Computed values

compound; space group; system; method; remark; result; experiment
ZnSn4S5; I4/mmm; -; GGA-PBE; -; ΔEf -0.42 eV/atom; -
half-Heusler BiLaPt; -; -; CHGNet 0.3.0 (machine-learned potential); -; volume 28.2 Å³/atom; -
In3Ru; P42/mnm; -; SCAN; -; calculated Eg 0.53 eV; -
AuCl6K2Y; Fm-3m; -; PET-OMat-S (machine-learned potential); -; volume 30.8 Å³/atom; -
HfSnO4; P4/mmm; -; GGA-PBEsol; without LO-TO splitting; maximum zone-center phonon frequency (no LO-TO splitting) 661 1/cm; -
ordered Ga0.5Al0.5N; P3m1; +2% biaxial (0001) strain at constant perpendicular cell length; r²SCAN; -; "ΔE vs. the undeformed cell 13.23 meV per atom; half-trace of the in-plane stress tensor (compression negative) 9.460 GPa"; -
CuPt-ordered InP0.5As0.5; R3m; +1% [0001] uniaxial strain; PBE+D3(BJ); without LO-TO splitting; maximum zone-center phonon frequency (no LO-TO splitting) 299 1/cm; -
AlCu; P-6m2; -0.75% [0001] uniaxial strain; DFT-LDA; -; calculated Eg 0.00 eV; unstrained AlCu (body-centered orthorhombic): band gap = 0 eV (metallic, no gap)
B1 AlN; -; pressure: 1.5 GPa; PW91; -; volume 8.4 Å³/atom; AlN (P63mc) at ambient pressure: volume = 10.43 Å³/atom (diffraction)
NbTe2; -; atomically thin sheet; DFT-LDA; -; average DOS within approximately ±0.2 eV of the Fermi level 1.141 states/eV per atom; -
CuGaO2; R3m; -; SevenNet-0 (machine-learned potential); -; volume 12.3 Å³/atom; CuGaO2 (R-3m): volume = 11.32 Å³/atom (diffraction)
SSeW; -; atomically thin sheet, both in-plane lattice constants changed by -2%; HSE03; -; calculated Eg 2.14 eV; -
perovskite BaZrS3; Pnma; +3% biaxial strain in the (010) plane; CHGNet 0.3.0+D3(BJ) (machine-learned potential); -; volume 25.5 Å³/atom; -
half-Heusler HfNiSi; -; +0.75% [001] uniaxial strain; GW (G0W0@PBEsol); -; calculated lowest direct bandgap 1.790 eV; -
CO8SiSn2; C2; -; MACE-MPA-0+D3(BJ) (machine-learned potential); doubtful: it relaxed to a cell whose proportions differ from the given one's by over 8%; lowest zone-center optical phonon frequency (negative if imaginary) 80.93 1/cm; -
Ba3TaTi2O9; P4/mmm; -4.5% uniaxial strain along [100], other dimensions held; revPBE; -; total magnetic moment per atom 0.00 μ_B/atom; -